Cd2Cu4MnTi6 (space group I4/mmm) by DFT-r2SCAN → atomic volume 15.1 Å³/atom
C4H2B3N3 (space group R3m) by r²SCAN+rVV10 → atomic volume 7.5 Å³/atom
Ta29AsN50 (space group Amm2) by DFT-r2SCAN → atomic volume 12.7 Å³/atom
GeIrSe (space group P2_1/c) by DFT-r2SCAN → atomic volume 18.1 Å³/atom
Hf3GeO8 (space group P-43m) by DFT-r2SCAN → atomic volume 10.6 Å³/atom
La2SrSe4 (space group I-42d) by DFT-r2SCAN → atomic volume 27.5 Å³/atom
Nb4CuC3Sb (space group P3m1) by DFT-r2SCAN → atomic volume 13.8 Å³/atom
WAgBa2O6 (space group I4/m) by r²SCAN+U → atomic volume 14.6 Å³/atom
TaHfC (space group Pnma) by DFT-r2SCAN → atomic volume 14.9 Å³/atom
Re3Ge7 (space group Cmcm) by DFT-r2SCAN → atomic volume 16.1 Å³/atom
CrTlGeSeS3 (space group P-1) by DFT-r2SCAN → atomic volume 26.2 Å³/atom
ZnCdCuTe3 (space group P-3m1) by DFT-PBEsol → atomic volume 27.7 Å³/atom
KMg2Be5P5 (space group P63/mmc) by r²SCAN+rVV10 → atomic volume 15.9 Å³/atom
ordered OsSe0.25S1.75 (space group R3) by DFT-r2SCAN → atomic volume 15.3 Å³/atom
Ca6ZrO8 (space group Fm-3m) by DFT-r2SCAN → atomic volume 14.5 Å³/atom
Ce2Y2UO10 (space group R-3m) by DFT-r2SCAN → atomic volume 13.0 Å³/atom
V2Mg10O13 (space group P-1) by DFT-r2SCAN → atomic volume 9.6 Å³/atom
Ga2Ta2C (space group P6_3/mmc) by r²SCAN+rVV10 → atomic volume 15.2 Å³/atom
NaSiO4H3 (space group P-31c) by r²SCAN+rVV10 → atomic volume 9.5 Å³/atom
Pd2Co (space group I4/mmm) by DFT-r2SCAN → atomic volume 13.8 Å³/atom
V2Ag5O8 (space group P1) by DFT-r2SCAN → atomic volume 15.0 Å³/atom
Na2PbS2 (space group P-3m1) by DFT-r2SCAN → atomic volume 24.3 Å³/atom
AlAgO2 (space group Pna2_1) by DFT-HSE06 → atomic volume 12.8 Å³/atom; vs experimental value: volume = 12.73 Å³/atom (diffraction)
FeMn (space group Pm-3m) by DFT-r2SCAN → atomic volume 12.7 Å³/atom
Sr2TlCl5 (space group P2_1/c) by r²SCAN+rVV10 → atomic volume 27.3 Å³/atom
Ti2InOTe2 (space group P4/mmm) by DFT-r2SCAN → atomic volume 23.3 Å³/atom
AlAs2O6 (space group P6_3) by DFT-r2SCAN → atomic volume 12.4 Å³/atom
SnAu4Rh4Mn5 (space group P4/nmm) by DFT-r2SCAN → atomic volume 15.6 Å³/atom
GaHfTe (space group P4/nmm) by DFT-PBEsol → atomic volume 20.7 Å³/atom
GaCo2Fe2Te (space group P-6) by DFT-r2SCAN → atomic volume 16.0 Å³/atom
La2NS (space group R-3m) by DFT-PBEsol → atomic volume 21.1 Å³/atom
Sc5SiSe4 (space group I4/m) by r²SCAN+rVV10 → atomic volume 20.3 Å³/atom